Computed values

When the (201) surface of LaPd2Ga (Pnma) is calculated with r2SCAN meta-GGA, the work function is 3.56 eV.
When IrHf₂ (101) (I4/mcm) is calculated with r2SCAN meta-GGA, the work function is 4.00 eV.
We ran DFT (PBE) on the (111) surface of ThRh3 (Pm-3m) and found that its work function is 3.88 eV.
We ran DFT (PBE) on the (110) surface of Al (Fm-3m) and found that its work function is 3.98 eV. Experiment gives it a work function of 4.28 eV (fcc, (110) face).
When PbPt₂Yb (001) (Pmma) is calculated with r²SCAN+rVV10, the work function is 3.79 eV.
When the (110) surface of RaNi12B6 (Cmcm) (no spin) is calculated with r2SCAN meta-GGA, the work function is 2.97 eV.
We ran r2SCAN meta-GGA on PtIrSi₃ (101) (Pnma) and found that its work function is 4.73 eV.
When the (101) surface of BaMg2Si2 (I4/mmm) is calculated with DFT (PBE), the work function is 2.12 eV.
When Bi₂GaNi₃ (0001) (R3̄m) (spin-paired calculation) is calculated with r2SCAN meta-GGA, the work function is 4.03 eV.
When SnCu₂O₃ (100) (C2/m) is calculated with r2SCAN meta-GGA, the work function is 4.59 eV.
When PtAc (100) (Fm3̄m) is calculated with DFT (PBE), the work function is 3.08 eV.
We ran r²SCAN+rVV10 on VZrP (100) (Pnma) and found that its work function is 4.64 eV.